In the lab, O6V2Zn (C2/m) shows a highest zone-centre phonon of 914 cm⁻¹ (powder, Raman). Calculations on brannerite-type O6V2Zn (space group #12) with r²SCAN+rVV10 (remark: without LO-TO splitting) yield a top zone-centre optical mode of 936 1/cm.